monoclinic Sr₆AlMo₃O₁₄ [C2]
functional: r2SCAN+U
maximum sphere-projected spin moment: 1.42 μ_B

tetragonal ScTiCr₄ [I4̄m2]
functional: r2SCAN
maximum sphere-projected spin moment: 2.38 μ_B
average spin splitting within 1 eV below the valence band maximum: 0.169 eV
average spin splitting within 1 eV above the conduction band minimum: 0.21 eV

monoclinic Tl₂LaPuS₄ [P2/m]
functional: r2SCAN+rVV10
maximum sphere-projected spin moment: 4.72 μ_B

cubic Ru₂FeGa [Fm3̄m]
functional: r2SCAN
maximum sphere-projected spin moment: 3.10 μ_B

tetragonal MgMnGe [P4/nmm]
functional: r2SCAN
maximum sphere-projected spin moment: 3.58 μ_B
experiment: ordered moment 2.9 μB (powder, for Mn, 2 K, neutron diffraction)

monoclinic SrCaN₂ [C2/m]
functional: r2SCAN
maximum sphere-projected spin moment: 0.27 μ_B

WFe2Pt3 [P4/mmm]
functional: r2SCAN
maximum sphere-projected spin moment: 3.30 μ_B

triclinic Ti₆V₂Mo [P1̄]
functional: r2SCAN
maximum sphere-projected spin moment: 1.61 μ_B

orthorhombic Ti₆RhIr [Cmmm]
functional: r2SCAN
maximum sphere-projected spin moment: 1.15 μ_B

Cu2CrS4 [Imma]
functional: r2SCAN
maximum sphere-projected spin moment: 2.54 μ_B
E(best non-AM order) − E(best AM order): -43 meV per magnetic atom

rhombohedral Ca₃Co₇B₂ [R3̄m]
functional: r2SCAN
maximum sphere-projected spin moment: 1.92 μ_B

tetragonal LaFeBC [P4/nmm]
functional: r2SCAN
maximum sphere-projected spin moment: 2.68 μ_B

NbCoPd [Cmcm]
functional: r2SCAN
maximum sphere-projected spin moment: 1.43 μ_B

MnSeO3 [P21/c]
functional: r2SCAN+U
maximum sphere-projected spin moment: 4.20 μ_B
average spin splitting within 1 eV below the valence band maximum: 0.012 eV
average spin splitting within 1 eV above the conduction band minimum: 0.024 eV
E(best non-AM order) − E(best AM order): 0.9 meV per magnetic atom
experiment: MnSeO3 (perovskite, Pnma): ordered moment 4.64 μB (for Mn, 2.6 K, neutron powder diffraction)

triclinic NaNiHP₂O₇ [P1̄]
functional: r2SCAN+U
maximum sphere-projected spin moment: 1.74 μ_B

monoclinic Li₂USn₃Se₆ [C2/m]
functional: r2SCAN+rVV10
maximum sphere-projected spin moment: 2.04 μ_B

monoclinic CoV₂S₆ [C2/m]
functional: r2SCAN+rVV10
maximum sphere-projected spin moment: 1.23 μ_B

rhombohedral NaTiSe₂ [R3̄m]
functional: r2SCAN
maximum sphere-projected spin moment: 0.85 μ_B

V4O5(AsO4)2 [P1]
functional: r2SCAN
maximum sphere-projected spin moment: 0.82 μ_B

LaNpN3 [Pnma]
functional: r2SCAN
maximum sphere-projected spin moment: 1.13 μ_B
average spin splitting within 1 eV below the valence band maximum: 0.019 eV
average spin splitting within 1 eV above the conduction band minimum: 0.016 eV
E(best non-AM order) − E(best AM order): 6.9 meV per magnetic atom

monoclinic PbU₂Se₅ [P2₁/c]
functional: r2SCAN+rVV10
maximum sphere-projected spin moment: 2.06 μ_B
E(best non-AM order) − E(best AM order): -10 meV per magnetic atom

monoclinic Ba₃Zr₂MoO₉ [C2/m]
functional: r2SCAN+U
maximum sphere-projected spin moment: 1.08 μ_B

CsCl-type YbPd
functional: r2SCAN
maximum sphere-projected spin moment: 0.33 μ_B

triclinic La₂NiIrO₆ [P1̄]
functional: r2SCAN+U
maximum sphere-projected spin moment: 1.67 μ_B